Calculated properties

Task: estimate the DFT-PBEsol result for Co3Ni4Cu (space group P3m1) (-3% biaxial strain in the (10-10) plane, other dimensions held).
Answer: mean distance to the nearest neighbour 2.375 Å, shortest distance from Cu to its first shell of neighbours 2.383 Å and longest distance from Cu to its first shell of neighbours 2.453 Å

Q: What does DFT-PBEsol give for smithsonite (ZnCO$_{3}$)?
A: The mean electron mass is 0.67 m_e.

Task: estimate the LAK result for TaVCSn (space group Pmm2, No. 25).
Answer: density of states within about 0.2 eV of the Fermi level 0.495 states/eV per atom

Q: What does DFT-PBEsol give for ZrMnSn$_{2}$ (space group Pmm2, No. 25) (no spin)?
A: The volume is 19.1 Å³/atom.

Task: estimate the PBE0@PBE result for Na2TaNbO6 (space group R3) (remark: doubtful: the k-points may have missed a band edge, or a crossing of bands).
Answer: calculated band gap 7.02 eV

Q: What does DFT-PBEsol give for ordered Hf$_{0.5}$Ti$_{0.5}$Si$_{2}$ (space group Amm2, No. 38) (+0.75% uniaxial strain along [100])?
A: The density of states within about 0.2 eV of the Fermi level is 0.234 states/eV per atom, the energy relative to the unstrained cell is 0.554 meV/atom and the uniaxial stress, positive in tension is 1.875 GPa.

Task: estimate the MACE-MPA-0 (machine-learned potential) result for KLaZr$_{2}$O$_{6}$ (space group P4/mmm, No. 123) (remark: without LO-TO splitting).
Answer: top optical phonon 761 cm-1

Task: estimate the DFT-PBEsol result for MgCd2HgTe4 (space group Cm) (+2.4% uniaxial strain along [001]).
Answer: hole mass (harmonic mean over directions) 0.162 m_e, energy relative to the unstrained cell 2.229 meV/atom and uniaxial stress, positive in tension 0.934 GPa

Q: What does DFT (r2SCAN) give for B$_{2}$NSb (space group Cm, No. 8)?
A: The density of states within about 0.2 eV of the Fermi level is 0.247 states/eV per atom and the mean Fermi velocity is 7.240 10⁵ m/s.

Q: What does DFT-PBE give for HfTiO4 (space group P21/m) (-2.4% biaxial strain in the (010) plane)?
A: The calculated smallest direct gap is 3.477 eV.

Q: What does PET-OMat-S (machine-learned potential) give for YGaN$_{2}$ (space group P4/mmm, No. 123) (on the lattice of YInN2)?
A: The elastic constant C44 is 95.74 GPa.

Q: What does DFT (r2SCAN) give for Ti (space group Im-3m)?
A: The volume is 17.2 Å³/atom.
Experimentally, Ti (Im-3m) has a volume of 17.68 Å³/atom (298 K, diffraction).

Task: estimate the HSE06@PBE result for orthorhombic GeS (space group Pnma, No. 62) (+3.6% biaxial strain in the (100) plane).
Answer: calculated band gap 1.97 eV
When unstrained GeS (Pnma) is measured, the band gap is 1.77 eV (298 K).

Task: estimate the GLLB-SC result for MgCdSiGeO6 (space group R3).
Answer: calculated band gap 5.04 eV

Task: estimate the PET-MAD-S 1.6 (machine-learned potential) result for ordered Ta$_{0.5}$Nb$_{0.5}$WAs$_{4}$ (space group Cm, No. 8) (-2% biaxial strain in the (100) plane).
Answer: energy relative to the unstrained cell 10.40 meV/atom and mean in-plane stress, positive in tension -4.846 GPa

Task: estimate the r2SCAN+rVV10 result for NbWSe$_{4}$ (space group P$\bar{6}$m2, No. 187) (-4.5% uniaxial strain along [1-100]).
Answer: mean transverse strain 1.080 %

Task: estimate the PET-OMAD-S (machine-learned potential) result for Au$_{5}$Hg (space group P3m1, No. 156).
Answer: energy of formation 0.03 eV/atom

Task: estimate the GW (G0W0 from PBEsol) result for Sn2Ge2SSe3 (space group Pm) (+2.4% uniaxial strain along [100]) (remark: doubtful: the k-points may have missed a band edge, or a crossing of bands).
Answer: calculated band gap 0.87 eV

Q: What does DFT (r2SCAN) give for Ba$_{2}$ZrSnO$_{6}$ (space group P4/mmm, No. 123) (at 8 GPa, started as Amm2)?
A: The volume is 13.8 Å³/atom.

Task: estimate the DFT-PBEsol result for Mn$_{5}$CdSe (space group P4/mmm, No. 123).
Answer: density of states within about 0.4 eV of the Fermi level 0.819 states/eV per atom and largest spin moment on one atom 3.168 μB

Task: estimate the AM05 result for La$_{2}$YScO$_{6}$ (space group P3m1, No. 156).
Answer: volume 14.0 Å³/atom

Task: estimate the PBE+D3(BJ) result for wurtzite ZnS.
Answer: volume 19.6 Å³/atom
Experiment gives ZnS (P63mc) a volume of 19.81 Å³/atom (diffraction).

Q: What does DFT (LDA) give for TaVS$_{5}$ (space group Pmm2, No. 25) (+0.75% shear strain between [100] and [010])?
A: The density of states within about 0.2 eV of the Fermi level is 0.309 states/eV per atom, the energy relative to the unstrained cell is 0.073 meV/atom and the shear stress is 0.137 GPa.

Task: estimate the DFT-PBEsol result for TiCrN2 (space group P4/mmm) (+1.2% biaxial strain in the (110) plane).
Answer: lattice constant a 2.950 Å, lattice constant c 4.183 Å, density 5.833 g/cm³, mean distance to the nearest neighbour 2.068 Å, shortest distance from N to its first shell of neighbours 2.068 Å and longest distance from N to its first shell of neighbours 2.104 Å